How well do first-principles methods describe hedyphane (Ca2Pb3As3O12Cl)?

Lattice constant a: measured: 10.14 Å (diffraction) | calculated: PBEsol 10.21 Å
Density: measured: 5.81 g/cm³ (hedyphane, average value for the mineral); 5.82 g/cm³ (hedyphane, single crystal, specific gravity, natural mineral) | calculated: PBEsol 6.008 g/cm³; r2SCAN 5.95 g/cm³
Lattice constant c: measured: 7.185 Å (hedyphane) | calculated: PBEsol 7.062 Å
Volume: measured: 15.23 Å³/atom (diffraction) | calculated: HSE06 15.54 Å³/atom; HISS 15.25 Å³/atom; MACE-MPA-0 (machine-learned potential) 16.04 Å³/atom; PBEsol 15.19 Å³/atom; r2SCAN 15.32 Å³/atom; LDA 14.53 Å³/atom